First-principles data

1. barium zinc oxide (BaZnO₂) (R-3m): r2SCAN volume per atom 22.3 Å3/atom [experimental value: BaZnO2 (P3121): volume 16.84 Å³/atom (diffraction)]
2. NaMg₂InSe₃S (Cm): HSE06 volume per atom 27.4 Å3/atom